At the PBE level, Al-site Mg in AlInO₃ (P6₃/mmc, #194) (1 in 6) shows a substitutional energy of 2.6 eV.
At the PBEsol level, SnGeTe2 (Pm) shows an energy of mixing ΔE_mix (reference states: GeTe and SnTe, both in space group R3m) of 27.57 meV/atom.
According to revTPSS, Ga-site Ge (site 5 of 6) in ordered In₀.₂₅Ga₀.₇₅Te₀.₂₅Se₀.₇₅ (P1, #1) (1 in 12) (remark: doubtful) has a total spin magnetic moment of the cell of 0.002 μB and a maximum atom-resolved spin moment of 0.000 μB.
At the r2SCAN level, a (112̄0) thin film of B₂Sc (about 8 Å thick, with Mg for the outermost Sc) shows a work function Φ of 4.4 eV.
At the PBEsol level, a neutral Si vacancy in MgO₄SiZn (I2₁2₁2₁, #24) (28-atom cell) shows a total spin magnetic moment of the cell of 4 μB and a maximum atom-resolved spin moment of 0.636 μB.
At the PBE+D3(BJ) level, a neutral Te vacancy (site 2 of 6) in BiSb3Te6 (P1) (30-atom cell, from the pure elements) shows a ΔE_f of 1.6 eV.
According to PET-MAD-S 1.6 (machine-learned potential), a (010)-oriented surface of ordered Sn₀.₂₅Si₀.₇₅ (Fmm2, #42) (9.6 Å film, hydrogen-capped) has an excess energy per unit surface area vs. the bulk and free H₂ molecules of 0.386 J/m^2.
According to PBEsol+D3(BJ), InGaSe2 (Cm) (remark: doubtful: it relaxed to a cell whose proportions differ from the given one's by over 8%) has an E_f of -0.5 eV per atom.
At the PBE level, a (112̄0)-oriented surface of C₂MoTi (P6̄m2, #187) (5.4 Å film) (remark: doubtful: it includes the strain energy of another functional's geometry) shows a surface energy of 2.1 J/m^2.
According to PBE, MnNb₂ (P3̄m1, #164) has a lattice constant a of 4.356 Å, a c of 2.850 Å, a crystal density of 8.535 g/cm3, an average distance from each atom to its closest neighbor of 2.677 Å and a closest atom–atom distance of 2.677 Å.
At the optB88-vdW level, the (110) surface of NbRh (P4/mmm) (10.0 Å film) shows a mean density of states in a window of roughly ±0.2 eV centred on E_F of 1.006 states/eV per atom.
According to MACE-MPA-0+D3(BJ) (machine-learned potential), rhombohedral In₂S₄Zn (R3m, #160) has a volume of 23 Å3/atom. Measurements on it find a volume of 22.65 Å³/atom (diffraction).
At the r2SCAN level, a (100) thin film of ordered Sn₀.₅Ge₀.₅ (about 11 Å thick, with Si for the outermost Sn) shows a work function Φ of 4.3 eV.
At the PBEsol+D3 level, a neutral S vacancy in epsilon-In₂S₃ (30-atom cell, In-rich) (remark: doubtful: it includes the strain energy of another functional's geometry) shows a ΔE_f of 1.0 eV.
At the LAK level, a (110)-oriented surface of half-Heusler HfNiSn (10.8 Å film) (remark: doubtful: it includes the strain energy of another functional's geometry) shows a surface energy of 1.9 J/m^2.
According to PET-OMat-S (machine-learned potential), Al-site Ge in AlMgO₄Sc (R3m, #160) (under +0.5% of biaxial strain in the (0001) plane (on the ordered crystal's own axes), 1 in 4) has a substitutional energy of 5.0 eV.
At the PBE level, a (111) thin film of Fe₃Pt (about 9 Å thick) shows a mean density of states in a window of roughly ±0.2 eV centred on E_F of 1.217 states/eV per atom and a maximum atom-resolved spin moment of 2.855 μB.
At the LDA level, the (110) surface of zinc-blende CdTe (F-43m) (7.0 Å film) (remark: doubtful: it includes the strain energy of another functional's geometry) shows a surface energy of 0.4 J/m^2.
At the HSE06 level, a neutral Li interstitial in SnSi4C5 (R3m) (30-atom cell) shows a calculated HOMO-LUMO energy gap ΔE_HL of 0.000 eV and a maximum atom-resolved spin moment of 0.022 μB.
At the PBE level, the (100) surface of Hf2PbSi (Pmn21) (4.0 Å film) shows a work function Φ of 4.3 eV.
According to PBE+D3(BJ), Se-site Sb in ordered InSe₀.₅S₀.₅ (P6̄m2, #187) (1 in 8) has a lattice constant a of 3.944 Å, a c of 16.65 Å, a ⟨d⟩ from the doped site to its 3 NNs of 2.827 Å and a change in cell volume per atom of 0.893 %.
At the HSE06 level, the (110) surface of AlN (F-43m) (7.7 Å film) shows a VBM depth below vacuum of 6.3 eV. In experiments on AlN (P63mc), the ionisation energy is 9.5 eV (air-exposed epitaxial film, unchanged after sputter and anneal, synchrotron ARUPS).
According to PET-OMAD-S (machine-learned potential), InBi (P63/mmc) (remark: doubtful: it relaxed to a cell whose proportions differ from the given one's by over 8%) has an E_f of 0.1 eV per atom.
According to LAK, a sheet of Sb2Se2Te (R3m) (1 layer) (remark: doubtful) has an E_vac − E_CBM of 4.4 eV.
At the LDA level, a neutral Al vacancy (site 2 of 7) in Al₇AsSb₆ (R3m, #160) (42-atom cell) (remark: doubtful) shows a total spin magnetic moment of the cell of 0.990 μB.
At the PBE+D3(BJ) level, a neutral Al-on-S antisite defect in ordered AlSe₀.₅S₀.₅ (P6̄m2, #187) (72-atom cell) shows a calculated largest energy gap near the Fermi level of 0.549 eV and a calculated HOMO-LUMO energy gap ΔE_HL of 0.000 eV.
According to PBE, a (010)-oriented surface of CoCuGeSi (Pmn2₁, #31) (11.3 Å film) has a surface energy of 1.4 J/m^2.
At the LDA level, FeNiCl4 (C2/m) shows a maximum atom-resolved spin moment of 3.539 μB.
At the PBE level, a (001)-oriented surface of bcc Fe (15.6 Å film) shows a mean density of states in a window of roughly ±0.2 eV centred on E_F of 1.073 states/eV per atom, a spin polarization near E_F of -1.27 % and a maximum atom-resolved spin moment of 2.979 μB.
According to HSE06, a neutral As vacancy in Al₃As₂Sb (I4̄m2, #119) (30-atom cell) has a total spin magnetic moment of the cell of 0.988 μB and a maximum atom-resolved spin moment of 0.039 μB.
At the LDA level, Sc3InN4 (Pm-3m) shows a lattice constant a of 4.479 Å.
According to r2SCAN, a neutral Cl-on-Br antisite in K2BrCl (P4/mmm) (32-atom cell, from the pure elements) has a ΔE_f of -0.3 eV.